{"compound": "Ti2SiC", "space_group": "P4/mmm", "system": "+1% uniaxial strain along [100]", "method": "DFT-PBEsol", "lowest zone-center optical phonon frequency (negative if imaginary) [cm^-1]": 26.84}
{"compound": "InAl2P2As", "space_group": "I-4m2", "method": "GFN1-xTB (tight binding)", "bulk modulus K [GPa]": 68}
{"compound": "NiRh3Al8", "space_group": "Pm-3m", "method": "hybrid DFT (HSE06)", "lowest zone-center optical phonon frequency (negative if imaginary) [cm^-1]": 126.8}
{"compound": "ordered GeS0.5Se0.5Te", "space_group": "P3m1", "method": "BEEF-vdW", "DOS within ~0.2 eV of E_F [states/eV per atom]": 0.763}
{"compound": "Zr3SeTe5", "space_group": "P3m1", "system": "-0.8% biaxial strain in the (0001) plane", "method": "rVV10", "lowest zone-center optical phonon frequency (negative if imaginary) [cm^-1]": 20.84}
{"compound": "Mg2Mo3O8", "space_group": "P63mc", "method": "hybrid DFT (HSE06)", "remark": "doubtful: the cells may differ in a second way, such as a distortion that only some of them made, so their differences needn't come from the stated change", "computed bandgap energy [eV]": 1.9}
{"compound": "TiMnRhGe", "space_group": "F-43m", "system": "(001)-plane biaxial strain: +1.6%", "method": "MACE-MPA-0 (machine-learned potential)", "lowest zone-center optical phonon frequency (negative if imaginary) [cm^-1]": 174.1}
{"compound": "Au2In2BiSb", "space_group": "P-4m2", "system": "+2% biaxial strain in the (001) plane", "method": "hybrid DFT (HSE06)", "lowest zone-center optical phonon frequency (negative if imaginary) [cm^-1]": 40.45}
{"compound": "RuRh4Ga5", "space_group": "P4/mmm", "method": "HSEsol", "DOS within ~0.2 eV of E_F [states/eV per atom]": 0.181}
{"compound": "open-framework Si (Si24)", "method": "TASK", "computed minimum vertical band gap [eV]": 1.014, "experiment": "smallest direct gap 1.39 eV (powder, optical absorption edge)"}
{"compound": "B4PAs2Sb", "space_group": "R3m", "method": "DFT-PBEsol", "average volume per atom [Å^3/atom]": 14}
{"compound": "WC-type HfS", "space_group": "P-6m2", "method": "DFT (LDA)", "ΔE_f [eV per atom]": -1.8}